Relaxed structures from a DFT study of Mn on Si's site in Si2CN4 (Aea2)

They can include metastable forms and reference structures, such as a clean host or a free molecule. Learned potentials proposed many of the starting structures, and made any amorphous part.

A periodic cell (C12MnN48Si23, charge +3), relaxed in r2SCAN with forces of up to 0.10 eV/Å left:
84
Lattice="10.9346 0 0 5.4673 -6.963 -7.2743 5.4673 6.963 -7.2743" pbc="T T T"
C 10.946 -0.024 -14.372
C 16.434 -0.03 -14.286
N 13.502 1.177 -12.098
C 13.657 -0.019 -11.992
N 13.808 -1.202 -11.858
C 19.138 0.024 -11.877
N 19.029 1.225 -11.864
N 19.257 -1.177 -11.833
Si 7.733 -4.186 -9.735
Si 13.129 -4.175 -9.712
Si 10.429 -2.817 -9.708
Si 15.811 -2.744 -9.727
Si 11.461 2.792 -9.674
Si 16.945 2.832 -9.713
Si 8.745 4.14 -9.687
Si 14.187 4.141 -9.696
N 10.765 -1.212 -9.351
C 10.943 -0.021 -9.417
C 16.431 0.01 -9.433
N 11.125 1.169 -9.41
N 16.603 1.195 -9.446
N 16.241 -1.184 -9.337
N 11.62 -3.815 -8.955
N 17.12 -3.705 -8.954
N 8.903 -3.213 -8.964
N 14.344 -3.176 -8.959
N 7.513 3.186 -8.952
N 15.707 3.765 -8.953
N 12.98 3.169 -8.946
N 10.252 3.773 -8.945
Si 11.473 -4.186 -7.283
Mn 5.991 -4.107 -7.296
Si 8.789 -2.765 -7.322
Si 14.141 -2.789 -7.303
Si 7.662 2.825 -7.279
Si 13.123 2.825 -7.268
Si 10.404 4.13 -7.267
Si 15.839 4.085 -7.282
N 5.722 -5.784 -7.081
N 8.338 -1.19 -7.052
N 16.195 5.769 -7.06
N 11.159 -5.804 -6.979
N 13.912 -1.178 -6.954
C 8.174 0.008 -7.047
C 13.724 0.018 -7.013
N 7.997 1.192 -7.002
N 13.538 1.201 -7.006
N 10.772 5.745 -6.975
N 12.983 -3.768 -6.527
N 7.49 -3.696 -6.52
N 10.236 -3.221 -6.535
N 15.705 -3.157 -6.505
N 11.609 3.144 -6.516
N 6.149 3.196 -6.525
N 8.88 3.778 -6.527
N 14.337 3.801 -6.521
Si 10.397 -2.824 -4.86
Si 8.721 4.126 -4.858
Si 7.663 -4.161 -4.817
Si 13.143 -4.129 -4.844
Si 4.955 -2.794 -4.779
Si 5.986 2.834 -4.848
Si 11.457 2.8 -4.839
Si 14.19 4.179 -4.844
N 10.718 -1.187 -4.655
C 5.493 0.009 -4.658
N 5.426 -1.199 -4.648
C 10.903 0.002 -4.609
N 5.568 1.208 -4.623
N 11.084 1.192 -4.5
N 6.144 -3.825 -4.093
N 11.625 -3.768 -4.107
N 8.882 -3.205 -4.099
N 3.422 -3.136 -4.101
N 7.508 3.162 -4.106
N 12.987 3.165 -4.103
N 4.78 3.815 -4.107
N 10.245 3.801 -4.1
C 8.22 -0.009 -2.187
N 8.077 1.187 -2.155
N 2.932 -1.192 -2.118
N 8.377 -1.203 -2.148
C 2.691 -0.018 -2.145
N 2.437 1.164 -2.09

A periodic cell (C12MnN48Si23, charge +3, atomic moments summing to 1.8 μB), relaxed in r2SCAN with forces of up to 0.13 eV/Å left:
84
Lattice="10.9346 0 0 5.4673 -6.963 -7.2743 5.4673 6.963 -7.2743" pbc="T T T"
C 10.913 -0.057 -14.344
C 16.442 -0.025 -14.297
N 13.531 1.175 -12.048
C 13.67 -0.019 -11.945
C 19.139 0.025 -11.881
N 18.994 1.221 -11.864
N 13.809 -1.208 -11.809
N 19.292 -1.171 -11.835
Si 7.712 -4.158 -9.726
Si 13.127 -4.169 -9.713
Si 10.418 -2.822 -9.712
Si 15.823 -2.771 -9.723
Si 11.463 2.796 -9.694
Si 16.945 2.833 -9.712
Si 8.747 4.149 -9.696
Si 14.188 4.136 -9.701
N 16.626 1.188 -9.452
N 10.752 -1.208 -9.361
N 16.245 -1.19 -9.36
C 10.946 -0.02 -9.427
C 16.439 0.003 -9.443
N 11.137 1.168 -9.416
N 11.618 -3.805 -8.959
N 17.116 -3.709 -8.967
N 8.901 -3.196 -8.964
N 14.345 -3.182 -8.962
N 7.507 3.214 -8.952
N 12.971 3.176 -8.95
N 15.7 3.752 -8.957
N 10.247 3.76 -8.947
Si 11.484 -4.169 -7.284
Mn 5.978 -4.143 -7.27
Si 8.782 -2.768 -7.312
Si 14.155 -2.783 -7.303
Si 7.654 2.833 -7.279
Si 13.112 2.823 -7.272
Si 10.39 4.128 -7.271
Si 15.833 4.073 -7.282
N 5.662 -5.817 -7.045
N 11.201 -5.805 -6.983
N 8.446 -1.16 -7.025
N 13.847 -1.174 -6.997
C 8.234 0.028 -7.048
C 13.665 0.018 -7.03
N 8.024 1.21 -7.011
N 13.487 1.204 -7.006
N 16.178 5.734 -7.031
N 10.752 5.754 -6.993
N 12.985 -3.763 -6.529
N 7.516 -3.695 -6.528
N 10.239 -3.234 -6.535
N 15.69 -3.126 -6.513
N 6.14 3.171 -6.527
N 11.604 3.169 -6.516
N 8.872 3.792 -6.528
N 14.33 3.785 -6.521
Si 13.141 -4.121 -4.851
Si 10.39 -2.829 -4.865
Si 7.67 -4.166 -4.842
Si 4.955 -2.799 -4.804
Si 5.989 2.817 -4.848
Si 11.464 2.814 -4.837
Si 8.718 4.137 -4.849
Si 14.198 4.173 -4.848
N 10.723 -1.188 -4.656
N 5.414 -1.203 -4.61
C 5.481 0.004 -4.627
C 10.929 -0.001 -4.621
N 5.553 1.204 -4.59
N 11.133 1.185 -4.526
N 6.149 -3.825 -4.106
N 11.624 -3.76 -4.106
N 8.883 -3.201 -4.099
N 3.424 -3.149 -4.102
N 7.512 3.149 -4.11
N 12.986 3.188 -4.104
N 4.786 3.811 -4.113
N 10.24 3.787 -4.101
N 8.361 -1.206 -2.151
C 2.714 -0.001 -2.157
C 8.2 -0.012 -2.178
N 2.969 -1.174 -2.126
N 2.453 1.179 -2.114
N 8.047 1.182 -2.139

A periodic cell (C12MnN48Si23, charge +1, atomic moments summing to 1.9 μB), relaxed in r2SCAN with forces of up to 0.26 eV/Å left:
84
Lattice="10.9346 0 0 5.4673 -6.963 -7.2743 5.4673 6.963 -7.2743" pbc="T T T"
C 10.897 -0.074 -14.303
C 16.413 -0.008 -14.31
N 19.282 -1.19 -11.862
C 13.669 -0.004 -11.911
C 19.139 0.007 -11.892
N 13.512 1.191 -11.923
N 19.002 1.204 -11.865
N 13.822 -1.197 -11.846
Si 7.725 -4.155 -9.721
Si 13.146 -4.157 -9.71
Si 10.431 -2.81 -9.714
Si 15.851 -2.783 -9.723
Si 11.461 2.816 -9.694
Si 16.936 2.815 -9.712
Si 8.725 4.144 -9.691
Si 14.195 4.145 -9.699
C 10.948 0.001 -9.458
C 16.403 0.005 -9.452
N 10.806 -1.196 -9.423
N 16.247 -1.191 -9.402
N 11.091 1.196 -9.428
N 16.555 1.197 -9.432
N 11.631 -3.8 -8.963
N 17.121 -3.746 -8.994
N 8.91 -3.165 -8.97
N 14.361 -3.177 -8.955
N 7.511 3.165 -8.956
N 12.979 3.173 -8.955
N 10.245 3.792 -8.957
N 15.713 3.775 -8.959
Mn 5.97 -4.163 -7.27
Si 11.465 -4.162 -7.288
Si 8.774 -2.778 -7.309
Si 14.147 -2.795 -7.298
Si 7.677 2.82 -7.279
Si 13.119 2.821 -7.279
Si 10.404 4.146 -7.279
Si 15.852 4.06 -7.282
N 5.567 -5.826 -6.985
N 11.095 -5.775 -7
N 8.365 -1.185 -7.01
N 13.794 -1.188 -7.016
C 8.216 0.012 -7.039
C 13.654 0.01 -7.042
N 8.066 1.204 -7.006
N 13.509 1.203 -7.009
N 5.283 5.705 -6.992
N 10.795 5.761 -7.007
N 7.55 -3.756 -6.528
N 12.98 -3.793 -6.533
N 10.255 -3.179 -6.534
N 15.692 -3.091 -6.516
N 6.153 3.144 -6.532
N 11.608 3.162 -6.527
N 8.885 3.799 -6.534
N 14.343 3.776 -6.528
Si 13.144 -4.14 -4.854
Si 10.409 -2.819 -4.854
Si 11.464 2.812 -4.85
Si 8.725 4.143 -4.858
Si 14.198 4.154 -4.853
Si 7.677 -4.147 -4.829
Si 4.944 -2.794 -4.805
Si 5.999 2.821 -4.85
N 5.344 -1.189 -4.561
N 10.778 -1.195 -4.598
C 5.477 0.01 -4.593
C 10.931 0 -4.609
N 5.611 1.204 -4.562
N 11.086 1.196 -4.554
N 6.154 -3.797 -4.105
N 11.625 -3.793 -4.11
N 3.418 -3.156 -4.1
N 8.89 -3.169 -4.103
N 7.515 3.167 -4.107
N 12.99 3.165 -4.11
N 4.79 3.809 -4.115
N 10.248 3.798 -4.112
C 2.726 -0.004 -2.176
C 8.218 -0.003 -2.185
N 8.067 1.193 -2.16
N 2.874 -1.197 -2.142
N 8.376 -1.196 -2.141
N 2.569 1.192 -2.138

A periodic cell (C12MnN48Si23, charge -1, atomic moments summing to 3.7 μB), relaxed in r2SCAN with forces of up to 0.19 eV/Å left:
84
Lattice="10.9346 0 0 5.4673 -6.963 -7.2743 5.4673 6.963 -7.2743" pbc="T T T"
C 21.472 -0.068 -14.418
C 16.434 0.011 -14.327
N 19.317 -1.188 -11.88
C 19.154 0.006 -11.886
C 13.665 0.052 -11.885
N 13.389 1.225 -11.888
N 13.941 -1.123 -11.822
N 18.981 1.196 -11.819
Si 7.747 -4.196 -9.756
Si 13.168 -4.131 -9.704
Si 15.953 -2.923 -9.691
Si 10.43 -2.799 -9.707
Si 16.936 2.741 -9.691
Si 11.464 2.856 -9.698
Si 14.232 4.145 -9.686
Si 8.696 4.129 -9.646
N 10.786 -1.166 -9.459
C 10.943 0.028 -9.482
N 16.365 -1.297 -9.378
C 16.461 -0.096 -9.443
N 16.558 1.11 -9.449
N 11.099 1.224 -9.448
N 17.145 -3.983 -9.122
N 8.92 -3.179 -8.971
N 11.659 -3.749 -8.944
N 14.42 -3.236 -8.929
N 7.515 3.102 -8.926
N 12.981 3.207 -8.949
N 15.729 3.717 -8.944
N 10.238 3.797 -8.929
Mn 5.865 -4.31 -7.253
Si 11.481 -4.123 -7.271
Si 8.739 -2.821 -7.293
Si 14.193 -2.789 -7.264
Si 13.152 2.831 -7.277
Si 15.908 4.135 -7.281
Si 10.418 4.16 -7.261
N 15.696 -5.869 -7.217
N 13.612 -1.19 -7.196
Si 7.69 2.81 -7.241
N 8.436 -1.166 -7.083
C 13.596 0.012 -7.127
N 11.09 -5.753 -7.039
C 8.269 0.022 -7.025
N 13.566 1.215 -7.016
N 5.41 5.723 -6.991
N 10.848 5.775 -7.009
N 8.121 1.215 -6.905
N 14.377 3.799 -6.553
N 12.985 -3.781 -6.509
N 7.543 -3.731 -6.523
N 10.264 -3.16 -6.527
N 6.171 3.151 -6.518
N 11.631 3.17 -6.533
N 8.891 3.836 -6.524
N 15.644 -2.965 -6.426
Si 7.638 -4.075 -4.87
Si 11.504 2.812 -4.851
Si 14.239 4.155 -4.881
Si 13.14 -4.144 -4.835
Si 10.411 -2.833 -4.841
Si 4.88 -2.726 -4.783
Si 6.039 2.848 -4.839
Si 8.776 4.201 -4.843
N 10.817 -1.214 -4.563
C 10.972 -0.017 -4.617
N 5.707 1.223 -4.56
N 11.13 1.177 -4.617
C 5.444 0.053 -4.475
N 5.18 -1.116 -4.322
N 13.052 3.151 -4.163
N 11.608 -3.83 -4.09
N 6.138 -3.705 -4.086
N 8.892 -3.171 -4.086
N 7.545 3.252 -4.094
N 4.814 3.812 -4.11
N 10.282 3.79 -4.118
N 3.38 -3.168 -4.038
N 2.836 1.166 -2.295
N 7.969 1.172 -2.279
C 2.806 -0.035 -2.192
C 8.223 -0.002 -2.213
N 8.464 -1.181 -2.106
N 2.788 -1.234 -2.033

A periodic cell (C12MnN48Si23, charge -3, atomic moments summing to 3.8 μB), relaxed in r2SCAN with forces of up to 0.28 eV/Å left:
84
Lattice="10.9346 0 0 5.4673 -6.963 -7.2743 5.4673 6.963 -7.2743" pbc="T T T"
C 16.417 0.023 -14.328
C 21.572 -0.043 -14.211
N 19.316 -1.183 -11.886
C 13.639 0.039 -11.854
C 19.151 0.012 -11.899
N 13.935 -1.135 -11.831
N 13.35 1.209 -11.808
N 18.962 1.199 -11.832
Si 7.774 -4.302 -9.813
Si 13.153 -4.105 -9.7
Si 10.391 -2.812 -9.703
Si 16.917 2.701 -9.682
Si 11.459 2.867 -9.715
Si 14.232 4.142 -9.691
N 16.549 -1.339 -9.59
Si 8.682 4.103 -9.627
Si 16.03 -3.012 -9.544
N 10.736 -1.162 -9.489
C 16.548 -0.138 -9.528
C 10.935 0.027 -9.493
N 17.129 -4.302 -9.352
N 16.543 1.083 -9.388
N 11.131 1.217 -9.44
N 11.627 -3.759 -8.951
N 8.884 -3.219 -8.984
N 14.352 -3.16 -8.952
N 15.734 3.726 -8.953
N 7.502 3.073 -8.914
N 12.96 3.238 -8.945
N 10.221 3.764 -8.911
Mn 5.753 -4.044 -7.416
Si 11.492 -4.104 -7.267
Si 8.723 -2.868 -7.295
Si 14.162 -2.686 -7.285
N 13.382 -1.138 -7.338
Si 13.15 2.875 -7.269
Si 15.938 4.179 -7.29
N 8.477 -1.176 -7.15
C 13.476 0.056 -7.196
Si 7.682 2.789 -7.226
Si 10.397 4.149 -7.248
N 11.138 -5.75 -7.017
C 8.283 0.002 -7.045
N 13.56 1.253 -7.019
N 5.526 5.719 -6.969
N 10.769 5.793 -7.038
N 15.84 -5.847 -6.853
N 8.119 1.194 -6.882
N 14.387 3.854 -6.58
N 7.569 -3.761 -6.514
N 12.992 -3.743 -6.506
N 10.272 -3.156 -6.527
N 6.15 3.11 -6.528
N 11.637 3.219 -6.507
N 8.878 3.822 -6.498
N 15.57 -2.672 -6.403
Si 7.602 -4.096 -4.894
Si 14.25 4.162 -4.904
Si 13.135 -4.13 -4.839
Si 10.396 -2.847 -4.834
Si 4.851 -2.669 -4.771
Si 6.026 2.841 -4.846
Si 11.503 2.82 -4.806
Si 8.792 4.179 -4.8
C 10.978 -0.036 -4.655
N 11.167 1.146 -4.748
N 10.795 -1.228 -4.524
N 5.689 1.219 -4.537
C 5.432 0.056 -4.364
N 13.101 3.119 -4.214
N 11.597 -3.849 -4.089
N 6.109 -3.684 -4.098
N 8.876 -3.192 -4.085
N 5.183 -1.103 -4.122
N 7.526 3.228 -4.099
N 4.816 3.822 -4.115
N 10.27 3.752 -4.069
N 3.365 -3.173 -4.019
N 3.054 1.107 -2.427
C 2.912 -0.075 -2.233
C 8.24 0.015 -2.202
N 7.983 1.191 -2.242
N 8.478 -1.169 -2.125
N 2.785 -1.26 -1.995

A periodic cell (C12MnN48Si23, charge -2, atomic moments summing to 4.5 μB), relaxed in r2SCAN with forces of up to 0.12 eV/Å left:
84
Lattice="10.9346 0 0 5.4673 -6.963 -7.2743 5.4673 6.963 -7.2743" pbc="T T T"
C 16.392 0.049 -14.348
C 21.55 -0.199 -14.126
N 19.355 -1.183 -11.919
N 13.878 -1.131 -11.905
C 19.131 0.001 -11.907
C 13.661 0.053 -11.807
N 18.874 1.175 -11.819
N 13.448 1.229 -11.638
Si 7.698 -4.184 -9.76
Si 13.18 -4.098 -9.708
Si 15.94 -2.891 -9.716
Si 10.412 -2.803 -9.716
Si 16.942 2.772 -9.715
Si 11.48 2.87 -9.725
Si 8.71 4.113 -9.676
Si 14.251 4.174 -9.686
N 10.713 -1.147 -9.504
C 16.436 -0.052 -9.49
C 10.922 0.041 -9.504
N 16.531 1.155 -9.475
N 16.334 -1.248 -9.448
N 11.12 1.231 -9.445
N 17.101 -3.946 -9.165
N 11.667 -3.722 -8.96
N 8.917 -3.216 -8.973
N 14.403 -3.168 -8.957
N 12.991 3.236 -8.964
N 7.528 3.087 -8.948
N 15.751 3.748 -8.949
N 10.248 3.803 -8.95
Si 11.503 -4.086 -7.283
Si 8.735 -2.904 -7.276
Si 14.201 -2.722 -7.283
N 13.47 -1.164 -7.285
Si 7.713 2.744 -7.27
Si 13.151 2.86 -7.294
Si 15.955 4.083 -7.268
Si 10.401 4.179 -7.286
Mn 5.83 -4.396 -7.223
C 13.503 0.034 -7.173
N 11.098 -5.722 -7.059
N 8.308 -1.256 -7.061
C 8.256 -0.055 -7.056
N 8.22 1.156 -6.993
N 13.513 1.235 -7.018
N 10.75 5.817 -7.035
N 5.581 5.6 -6.883
N 15.716 -6.027 -6.765
N 14.399 3.791 -6.565
N 7.673 -3.919 -6.494
N 13.017 -3.772 -6.532
N 10.312 -3.097 -6.542
N 15.653 -2.797 -6.474
N 6.176 3.006 -6.536
N 11.641 3.238 -6.546
N 8.883 3.803 -6.547
Si 13.151 -4.144 -4.862
Si 10.426 -2.788 -4.852
Si 11.501 2.864 -4.867
Si 14.255 4.15 -4.897
Si 8.757 4.2 -4.874
Si 7.684 -4.111 -4.847
Si 4.9 -2.722 -4.828
Si 6.047 2.805 -4.837
N 11.102 1.227 -4.671
N 10.811 -1.164 -4.551
C 10.958 0.032 -4.638
N 5.741 1.197 -4.455
C 5.458 0.027 -4.389
N 5.179 -1.135 -4.237
N 13.053 3.167 -4.179
N 10.273 3.839 -4.155
N 11.631 -3.781 -4.108
N 6.159 -3.702 -4.112
N 3.412 -3.209 -4.063
N 8.915 -3.127 -4.086
N 7.553 3.23 -4.111
N 4.822 3.791 -4.123
N 2.744 1.151 -2.332
C 2.761 -0.048 -2.236
C 8.26 0.033 -2.175
N 8.018 1.211 -2.222
N 2.784 -1.252 -2.093
N 8.49 -1.15 -2.085

A periodic cell (C12MnN48Si23, atomic moments summing to 2.8 μB), relaxed in r2SCAN with forces of up to 0.13 eV/Å left:
84
Lattice="10.9346 0 0 5.4673 -6.963 -7.2743 5.4673 6.963 -7.2743" pbc="T T T"
C 16.401 0.002 -14.323
C 10.805 -0.073 -14.051
N 13.819 -1.191 -11.859
N 19.301 -1.195 -11.892
C 13.671 0.005 -11.883
C 19.121 -0.002 -11.89
N 13.522 1.2 -11.843
N 18.928 1.185 -11.824
Si 13.159 -4.15 -9.717
Si 7.701 -4.134 -9.728
Si 10.436 -2.806 -9.728
Si 15.886 -2.797 -9.717
Si 11.473 2.829 -9.711
Si 16.944 2.826 -9.72
Si 14.21 4.145 -9.707
Si 8.737 4.152 -9.703
N 10.82 -1.187 -9.455
C 10.951 0.011 -9.483
C 16.385 0.02 -9.466
N 16.202 -1.169 -9.432
N 11.078 1.209 -9.447
N 16.556 1.212 -9.435
N 11.643 -3.785 -8.972
N 17.126 -3.749 -9.023
N 8.921 -3.166 -8.984
N 14.376 -3.188 -8.963
N 7.523 3.175 -8.962
N 12.993 3.169 -8.963
N 10.259 3.803 -8.96
N 15.728 3.788 -8.965
Mn 5.943 -4.287 -7.26
Si 11.475 -4.148 -7.297
Si 8.752 -2.813 -7.311
Si 14.186 -2.809 -7.295
Si 7.689 2.806 -7.291
Si 13.139 2.814 -7.286
Si 15.888 4.104 -7.286
Si 10.411 4.15 -7.282
N 13.715 -1.208 -7.052
C 8.221 -0.007 -7.061
C 13.625 -0.006 -7.062
N 11.064 -5.763 -7.039
N 8.334 -1.207 -7.031
N 8.108 1.192 -7.028
N 13.52 1.193 -7.013
N 5.381 5.703 -6.992
N 10.797 5.769 -6.998
N 7.576 -3.823 -6.551
N 5.292 -5.847 -6.523
N 12.993 -3.811 -6.541
N 10.266 -3.163 -6.548
N 15.704 -3.059 -6.525
N 6.165 3.125 -6.546
N 11.626 3.172 -6.539
N 8.891 3.795 -6.543
N 14.368 3.774 -6.549
Si 7.678 -4.144 -4.855
Si 13.145 -4.149 -4.859
Si 10.408 -2.807 -4.867
Si 6.022 2.81 -4.862
Si 11.483 2.827 -4.856
Si 14.225 4.147 -4.876
Si 8.746 4.155 -4.867
Si 4.937 -2.799 -4.841
N 10.775 -1.179 -4.617
C 5.461 0.008 -4.569
C 10.933 0.015 -4.624
N 5.634 1.2 -4.556
N 11.085 1.21 -4.569
N 5.281 -1.182 -4.512
N 6.167 -3.764 -4.111
N 11.629 -3.769 -4.119
N 3.425 -3.185 -4.099
N 8.896 -3.168 -4.111
N 7.538 3.173 -4.119
N 13.024 3.154 -4.139
N 4.813 3.802 -4.131
N 10.266 3.815 -4.125
N 2.885 -1.187 -2.17
C 2.733 0.008 -2.183
C 8.211 -0.005 -2.195
N 8.067 1.191 -2.178
N 8.353 -1.202 -2.149
N 2.57 1.203 -2.126

A periodic cell (C12MnN48Si23, charge +2, atomic moments summing to 1.1 μB), relaxed in r2SCAN with forces of up to 0.18 eV/Å left:
84
Lattice="10.9346 0 0 5.4673 -6.963 -7.2743 5.4673 6.963 -7.2743" pbc="T T T"
C 10.918 -0.072 -14.346
C 16.424 -0.023 -14.296
N 13.52 1.172 -12.027
C 13.665 -0.023 -11.934
C 19.141 0.011 -11.888
N 19.037 1.212 -11.875
N 13.807 -1.211 -11.801
N 19.252 -1.19 -11.843
Si 7.717 -4.162 -9.724
Si 13.13 -4.174 -9.712
Si 10.426 -2.82 -9.713
Si 15.828 -2.776 -9.723
Si 11.462 2.794 -9.691
Si 16.945 2.826 -9.717
Si 8.749 4.143 -9.694
Si 14.188 4.135 -9.701
N 10.784 -1.213 -9.379
N 16.245 -1.194 -9.357
C 10.94 -0.019 -9.441
C 16.435 -0.001 -9.439
N 11.097 1.173 -9.437
N 16.619 1.184 -9.442
N 11.619 -3.815 -8.96
N 17.121 -3.713 -8.972
N 8.906 -3.196 -8.964
N 14.347 -3.183 -8.961
N 7.507 3.203 -8.955
N 12.973 3.169 -8.952
N 15.703 3.748 -8.955
N 10.252 3.771 -8.948
Mn 5.984 -4.154 -7.272
Si 11.474 -4.182 -7.284
Si 8.783 -2.767 -7.311
Si 14.154 -2.793 -7.299
Si 7.664 2.833 -7.279
Si 13.109 2.811 -7.274
Si 10.399 4.135 -7.267
Si 15.833 4.062 -7.279
N 5.683 -5.836 -7.071
C 8.21 0.022 -7.053
N 11.121 -5.792 -6.981
N 8.402 -1.169 -7.032
N 13.856 -1.184 -6.994
C 13.682 0.01 -7.031
N 8.013 1.205 -7.016
N 13.516 1.198 -7.01
N 10.793 5.748 -6.998
N 16.172 5.721 -7.013
N 12.985 -3.78 -6.531
N 7.525 -3.707 -6.527
N 10.25 -3.207 -6.536
N 15.69 -3.143 -6.51
N 11.599 3.145 -6.52
N 6.146 3.166 -6.526
N 8.873 3.796 -6.528
N 14.331 3.774 -6.522
Si 13.146 -4.139 -4.852
Si 10.399 -2.825 -4.858
Si 8.723 4.136 -4.851
Si 7.678 -4.166 -4.837
Si 4.953 -2.804 -4.805
Si 5.989 2.817 -4.847
Si 11.459 2.797 -4.843
Si 14.189 4.163 -4.849
N 5.413 -1.206 -4.62
N 10.756 -1.197 -4.627
C 5.482 0.001 -4.632
C 10.921 -0.004 -4.599
N 5.555 1.201 -4.594
N 11.085 1.189 -4.506
N 6.155 -3.82 -4.106
N 11.626 -3.782 -4.111
N 3.423 -3.151 -4.102
N 8.888 -3.203 -4.099
N 7.513 3.149 -4.112
N 12.988 3.162 -4.105
N 4.783 3.809 -4.115
N 10.248 3.794 -4.103
N 8.379 -1.203 -2.155
C 2.707 -0.007 -2.155
C 8.223 -0.009 -2.183
N 2.936 -1.185 -2.134
N 2.47 1.178 -2.104
N 8.077 1.187 -2.142

A periodic cell (C24MnN96Si47, charge +1, atomic moments summing to 1.9 μB), relaxed in r2SCAN:
168
Lattice="0 -13.9259 0 0 0 -14.5487 10.9346 -6.963 -7.2743" pbc="T T T"
N 10.767 -8.208 -21.561
C 10.896 -7.022 -21.566
N 10.237 -17.01 -21.068
Si 7.677 -18.069 -19.4
Si 10.414 -16.714 -19.355
Si 8.734 -9.783 -19.399
N 8.367 -8.155 -19.159
C 8.21 -6.96 -19.175
N 10.804 -15.106 -19.104
N 8.063 -5.764 -19.141
N 8.894 -17.096 -18.651
N 7.518 -10.748 -18.654
N 10.255 -10.129 -18.657
Si 8.734 -16.74 -16.968
Si 7.679 -11.108 -16.978
Si 4.963 -9.769 -16.992
Si 10.411 -9.777 -16.976
Si 6.006 -4.14 -16.979
N 8.36 -15.119 -16.707
C 8.205 -13.924 -16.737
N 8.051 -12.729 -16.709
N 5.323 -8.151 -16.705
N 10.785 -8.155 -16.713
C 5.476 -6.955 -16.739
N 5.626 -5.761 -16.709
N 7.52 -17.714 -16.23
N 10.254 -17.096 -16.23
N 6.162 -10.748 -16.233
N 3.442 -10.133 -16.243
N 8.895 -10.136 -16.232
N 4.789 -3.17 -16.23
Si 7.677 -18.072 -14.553
Si 4.946 -16.741 -14.553
Si 10.41 -16.737 -14.551
Si 6.009 -11.113 -14.559
Si 8.738 -9.776 -14.555
Si 3.299 -9.749 -14.582
Si 2.217 -4.138 -14.557
Mn 0.495 -11.128 -14.545
N 5.313 -15.118 -14.282
N 10.787 -15.117 -14.28
C 5.47 -13.924 -14.314
N 5.621 -12.729 -14.283
N 2.88 -8.154 -14.289
N 8.361 -8.156 -14.282
C 2.736 -6.956 -14.32
C 8.206 -6.961 -14.313
N 2.586 -5.764 -14.29
N 8.051 -5.766 -14.282
N 0.064 -12.771 -14.203
N 6.161 -17.711 -13.806
N 8.892 -17.097 -13.806
N 2.071 -10.731 -13.808
N 7.518 -10.748 -13.807
N 4.782 -10.141 -13.809
N 10.254 -10.133 -13.807
N 0.697 -3.803 -13.801
N 3.428 -3.175 -13.804
Si 8.731 -16.739 -12.134
Si 2.208 -11.107 -12.104
Si 7.673 -11.107 -12.132
Si 4.941 -9.778 -12.129
Si 10.407 -9.774 -12.133
Si 0.544 -4.131 -12.116
Si 6.003 -4.145 -12.131
Si 3.279 -2.82 -12.127
N 2.896 -15.117 -11.874
C 2.742 -13.926 -11.914
C 8.204 -13.924 -11.886
N 2.581 -12.73 -11.907
N 8.049 -12.73 -11.859
N 5.309 -8.156 -11.87
N 10.778 -8.151 -11.851
C 5.468 -6.961 -11.895
C 0.016 -6.945 -11.865
N 5.625 -5.767 -11.859
N 8.362 -15.119 -11.846
N 0.165 -5.754 -11.842
N 7.521 -17.717 -11.384
N 10.255 -17.093 -11.384
N 0.689 -10.749 -11.378
N 6.155 -10.748 -11.385
N 3.422 -10.134 -11.38
N 8.891 -10.136 -11.383
N 2.057 -3.777 -11.377
N 4.791 -3.171 -11.379
Si 7.671 -18.082 -9.713
Si 4.946 -16.74 -9.702
Si 10.384 -16.708 -9.722
Si 0.535 -11.108 -9.691
Si 5.996 -11.106 -9.709
Si 3.266 -9.772 -9.699
Si 8.732 -9.783 -9.71
Si 2.213 -4.137 -9.699
C 0.005 -13.924 -9.467
C 5.476 -13.923 -9.464
C 2.74 -6.956 -9.465
C 8.218 -6.965 -9.459
N 5.327 -15.119 -9.433
N 10.777 -15.11 -9.41
N 0.161 -12.729 -9.439
N 5.628 -12.728 -9.433
N 2.891 -8.151 -9.434
N 8.382 -8.158 -9.42
N 2.588 -5.761 -9.438
N 8.066 -5.769 -9.428
N 6.165 -17.714 -8.955
N 8.895 -17.109 -8.957
N 2.052 -10.747 -8.955
N 7.512 -10.743 -8.959
N 10.249 -10.156 -8.959
N 4.782 -10.134 -8.959
N 0.694 -3.783 -8.957
N 3.431 -3.17 -8.954
Si 8.691 -16.721 -7.299
Si 2.207 -11.107 -7.277
Si 7.654 -11.098 -7.286
Si 10.392 -9.861 -7.284
Si 4.936 -9.776 -7.282
Si 0.538 -4.142 -7.28
Si 6 -4.15 -7.28
Si 3.275 -2.811 -7.278
C 8.183 -13.913 -7.053
N 2.902 -15.115 -7.005
N 8.329 -15.11 -7.027
C 2.744 -13.921 -7.037
N 2.586 -12.726 -7.006
N 8.036 -12.722 -7.019
N 5.319 -8.157 -7.009
C 0.008 -6.959 -7.038
C 5.475 -6.963 -7.038
N 0.164 -5.764 -7.007
N 5.633 -5.769 -7.005
N 7.525 -17.717 -6.532
N 0.69 -10.75 -6.529
N 6.15 -10.748 -6.532
N 8.887 -10.157 -6.527
N 3.42 -10.129 -6.534
N 2.056 -3.782 -6.534
N 4.792 -3.173 -6.531
Si 4.945 -16.74 -4.856
Si 0.537 -11.109 -4.856
Si 6.002 -11.108 -4.856
Si 3.273 -9.767 -4.861
Si 2.211 -4.139 -4.86
N 5.319 -15.118 -4.583
C 0.002 -13.92 -4.603
C 5.471 -13.923 -4.614
N 0.16 -12.725 -4.56
N 5.624 -12.727 -4.583
N 2.886 -8.153 -4.575
C 2.734 -6.957 -4.61
N 2.579 -5.763 -4.579
N 6.164 -17.71 -4.107
N 2.06 -10.754 -4.109
N 4.788 -10.13 -4.113
N 0.695 -3.778 -4.111
N 3.429 -3.172 -4.107
Si 2.253 -11.116 -2.446
Si 0.547 -4.138 -2.442
Si 3.278 -2.82 -2.433
N 2.89 -15.12 -2.158
C 2.732 -13.929 -2.18
C 0.011 -6.952 -2.181
N 0.177 -5.763 -2.157
N 2.561 -12.734 -2.128
N 0.717 -10.703 -1.709
N 2.054 -3.779 -1.682
